Calculated properties

DFT-PBE predicts that rhombohedral Hg$_{2}$Zn$_{5}$S$_{6}$Se (space group R3m) ((0001) biaxial strain, ε = -1.5%) has a volume per atom of 22 Å³/atom.

DFT-r2SCAN gives AlInGa6Sb6As2 (space group Imm2) (-1.6% uniaxial strain along [010]) a lattice constant a of 8.616 Å, a lattice parameter b of 8.471 Å, a lattice parameter c of 12.27 Å, a D$_{calc}$ of 5.343 g/cm3, an average nearest-neighbor distance of 2.586 Å and a minimum first-shell distance around Sb of 2.618 Å.

DFT-PBE predicts that tetragonal SnGe$_{3}$ (tin germanide) (space group P$\bar{4}$m2) has a volume per atom of 27 Å³/atom.

WC gives hexagonal manganese telluride (MnTe) (space group P6$_{3}$/mmc) (+2% biaxial strain in (0001), no Poisson relaxation) a Fermi-surface average of v$_{F}$ of 3.174 10⁵ m/s and a largest local spin magnetic moment μ$_{spin}$ of 3.870 μ_B. Experimentally, MnTe (P63/mmc) has an ordered moment of 4.62 μB (for Mn, at 2 K, by neutron diffraction, on a single crystal).

PBE+D3(BJ) predicts that monoclinic Bi$_{3}$SbSeTe$_{5}$ (space group Cm) ((100) biaxial strain, ε = +2%) has a lattice constant a of 19.70 Å, a lattice parameter b of 4.398 Å, a lattice parameter c of 7.628 Å, a D$_{calc}$ of 7.422 g/cm3, an average nearest-neighbor distance of 3.033 Å and a minimum first-shell distance around Se of 2.870 Å.

DFT-PBE predicts that AuZn2Ga2 (space group Ccc2) has a volume per atom of 18 Å³/atom.

DFT-PBE predicts that wurtzite gallium phosphide (space group P6$_{3}$mc) (+1.2% axial strain in the [11$\bar{2}$0] direction) (remark: doubtful) has a one-third of the trace of the high-frequency dielectric tensor of 10.38. In the lab, unstrained GaP (F-43m) shows an electronic permittivity of 9.2 (single crystal).

PET-OMat-S (machine-learned potential) predicts that face-centered cubic silver (+2% axial strain in the [001] direction) has a strain energy of 0.879 meV atom⁻¹ and a uniaxial normal stress (compression negative) of 0.868 GPa.

DFT-PBEsol predicts that orthorhombic MnCdB$_{4}$H$_{16}$ (space group Cmm2) (in the MgCdB$_{4}$H$_{16}$ lattice) has a largest local spin magnetic moment μ$_{spin}$ of 4.310 μ_B.

HSEsol predicts that cubic boron arsenide (BAs) (space group F$\bar{4}$3m) (in the BP lattice) has a theoretical energy gap of 1.6 eV. In experiments on unstrained BAs (cubic (zinc blende), F-43m), the band gap is 1.82 eV (single crystal, 300 K, UV-visible absorption).

DFT-PBE gives LuCu6Al6 (space group Immm) (+0.8% biaxial strain in the (001) plane) a near-Fermi-level density of states (DOS, window half-width ≈ 0.4 eV) of 0.279 states/eV per atom, a strain energy of 1.232 meV atom⁻¹ and a mean biaxial stress (tension positive) of 1.855 GPa.

DFT-PBEsol gives monoclinic TiSn$_{2}$O$_{6}$ (titanium tin oxide) (space group C2) (remark: doubtful) a harmonic mean of the directional hole effective masses of 3.534 m_e.

GLLB-SC predicts that monoclinic LiYO$_{2}$ (space group P2$_{1}$/c) (remark: doubtful) has a harmonic mean of the directional hole effective masses of 1.581 m_e.

DFT-PBE gives tetragonal WGeSi (space group I4mm) (remark: without LO-TO splitting) a maximum zone-center phonon frequency (no LO-TO splitting) of 357 cm-1.

DFT-PBEsol gives a sheet of GeSe a theoretical energy gap of 0.9 eV.

DFT-PBE gives NaFeNb2O6 (space group P4/mmm) a total magnetic moment per atom of 0.3 μB/atom.